PtAuNi2Si2 in P3m1 was studied in GGA-PBEsol, where its bulk resistivity at room temperature equals 15.0 μΩ·cm. Within r²SCAN, TiMo2AlC2 MAX phase is found to have a bulk resistivity at room temperature of 54.8 μΩ·cm. RuSn2 in I4/mcm was studied in r²SCAN, where its bulk resistivity at room temperature equals 21.7 μΩ·cm. Within GGA-PBEsol, ZrCu2Ga in No. 194 (in the ZrCu2Sn lattice) is found to have a bulk resistivity at room temperature of 50.5 μΩ·cm. CaZnGeH in No. 129 (in the CaNiGeH lattice) was studied in r²SCAN, where its bulk resistivity at room temperature equals 16.9 μΩ·cm. Within GGA-PBEsol, TiMo3 in No. 123 is found to have a bulk resistivity at room temperature of 6.8 μΩ·cm. CaF2-type PtGa2 (+2% uniaxial deformation along [001], cell otherwise fixed) was studied in GGA-PBEsol, where its bulk resistivity at room temperature equals 11.7 μΩ·cm. Experimentally, unstrained PtGa2 (Fm-3m) has a resistivity of 19.05 μΩ cm (single crystal, 293 K, four-probe). Within GGA-PBEsol, Hf3ZrGa2C2 in No. 156 is found to have a bulk resistivity at room temperature of 19.0 μΩ·cm.